Computed values

K2NaFeBr6 (Fm-3m) by HSE06 (remark: not the ground state) -> computed energy gap 2.18 eV
ordered Al0.5In0.5Se (R3m) by r²SCAN -> ΔHf -0.71 eV per atom
Ru2Co3Ga (Cmmm) by PET-OMat-S (machine-learned potential) -> lowest zone-center optical phonon frequency (negative if imaginary) -28.96 cm⁻¹
NaBaTeF (P4/nmm) by PBEsol -> atomic volume 26.9 Å^3/atom
Ba2MgF6 (I4/mmm) by PBEsol -> B0 65 GPa
Nb5W2 (R-3m) by HSE12s+SOC -> near-Fermi-level density of states (DOS, window half-width ≈ 0.2 eV) 0.886 states/eV per atom
KTlAu2I4 (I222), (010) biaxial strain, ε = -3.6% by PBEsol -> atomic volume 35.2 Å^3/atom
MgPb2SnTe3S (Pm) by HSE06 (remark: doubtful: it includes the strain energy of another functional's geometry) -> ΔHf -0.55 eV per atom
TiCoNiCu (Pmmm) by LDA -> atomic volume 11.1 Å^3/atom
HfS3 (P21/m), uniaxially strained by +1% along [010] by SCAN0 -> computed minimum direct band gap 2.963 eV; vs observed: HfS3 (monoclinic ZrSe3-type, P21/m): smallest direct gap = 2.3 eV (nanostructure, UV-vis-NIR absorption)
Au2InSeS2 (Cc) by PET-OMAD-S (machine-learned potential) -> ΔHf -0.18 eV per atom
CBr2OS (P21/c) by vdW-DF2 -> direction-averaged hole mass mh (harmonic mean) 3.083 m0
LaTiNO2 (Pmma) by mBJ -> direction-averaged hole mass mh (harmonic mean) 0.637 m0
Pt5GaAs (P4/mmm), under +4.5% shear between [100] and [001] by PET-OMat-S (machine-learned potential) -> elastic strain energy 6.480 meV per atom, shear stress component 2.882 GPa
BiSe2 (P-1), under 4 GPa by rVV10 -> distance from bismuth to the furthest atom in its first coordination sphere 3.280 Å, change in cell volume -11.60 %
Mn3CoNi4 (P4/mmm), +3% biaxial strain parallel to (001), zero out-of-plane strain by r²SCAN -> computed energy gap 0.00 eV